DFT results

DFT (r2SCAN) gives neutral Cu_i in Mg2TiGeO6 (R3, #146) (supercell size: 40 atoms) a calculated largest E_g near the Fermi energy of 1.169 eV and a calculated energy gap between occupied and unoccupied states of 0.068 eV.
DFT-PBEsol gives a neutral Al-on-In antisite in InAlO3 (C2/m) (30-atom cell) a calculated largest E_g near the Fermi energy of 2.192 eV and a calculated energy gap between occupied and unoccupied states of 2.192 eV.
HSE03 gives Hf_Sn in CsRbSnI6 (F-43m, #216) (1-in-4 replacement) a calculated largest E_g near the Fermi energy of 1.103 eV and a calculated energy gap between occupied and unoccupied states of 0.849 eV.
hybrid DFT (HSE06) gives HfThSi2O8 (I-4m2, #119) a calculated largest E_g near the Fermi energy of 6.468 eV and a calculated energy gap between occupied and unoccupied states of 6.468 eV.
DFT (LDA) predicts that ScBi2FeO6 (R3, #146) has a calculated largest E_g near the Fermi energy of 0.980 eV and a calculated energy gap between occupied and unoccupied states of 0.980 eV.
hybrid DFT (HSE06) gives a neutral W vacancy in a sheet of WS2 (36-atom cell) (remark: doubtful) a calculated largest E_g near the Fermi energy of 0.798 eV.
DFT (r2SCAN) gives neutral Si_Ge in Ge3Si3N8 (R-3m, #166) (supercell size: 28 atoms) a calculated largest E_g near the Fermi energy of 2.175 eV and a calculated energy gap between occupied and unoccupied states of 2.175 eV.
DFT (LDA) predicts that a neutral As vacancy (site 1 of 4) in Ga5PAs4 (Cm) (30-atom cell) has a calculated largest E_g near the Fermi energy of 0.424 eV and a calculated energy gap between occupied and unoccupied states of 0.000 eV. As measured, GaP0.2As0.8 (alloy, F-43m) has a band gap of 1.67 eV (polycrystal, 1e+17 carriers per cm³, 300 K, direct, electroreflectance).
HSE03 predicts that rutile-type SiO2 has a calculated largest E_g near the Fermi energy of 7.159 eV and a calculated energy gap between occupied and unoccupied states of 7.159 eV. In experiments on it, the optical gap is 8.75 eV (single crystal, 290 K, optical absorption threshold).
PBE+D3(BJ) predicts that Te_Se in In2SeS (R3m, #160) (1-in-7 replacement) has a calculated largest E_g near the Fermi energy of 0.498 eV and a calculated energy gap between occupied and unoccupied states of 0.498 eV.
mBJ gives KNaLi6Pb2O8 (P1, #1) a calculated largest E_g near the Fermi energy of 2.851 eV and a calculated energy gap between occupied and unoccupied states of 2.771 eV.
BLYP predicts that InNbC2 (P6_3mc, #186) has a calculated largest E_g near the Fermi energy of 0.445 eV and a calculated energy gap between occupied and unoccupied states of 0.445 eV.
DFT-PBEsol predicts that neutral Va_Se (site 2 of 2) in Ge2SSe3 (C2, #5) (supercell size: 48 atoms) has a calculated largest E_g near the Fermi energy of 1.233 eV and a calculated energy gap between occupied and unoccupied states of 1.233 eV.
DFT (LDA) gives Br_S in orthorhombic GeS (12.5% Br doping, +1.2% biaxial strain in the (100) plane) a calculated largest E_g near the Fermi energy of 0.660 eV and a calculated energy gap between occupied and unoccupied states of 0.000 eV. In experiments on undoped GeS (Pnma), the band gap is 1.6 eV.
r2SCANh gives neutral Zn_i in Ni3Zn2O8 (P6_3mc, #186) (supercell size: 26 atoms) a calculated largest E_g near the Fermi energy of 1.035 eV, a calculated energy gap between occupied and unoccupied states of 1.035 eV, a total magnetic moment per cell of 2 μ_B and a maximum spin magnetic moment on a single atom of 0.936 μ_B.
hybrid DFT (HSE06) predicts that GeSi2 (Cm, #8) has a calculated largest E_g near the Fermi energy of 1.128 eV and a calculated energy gap between occupied and unoccupied states of 1.128 eV.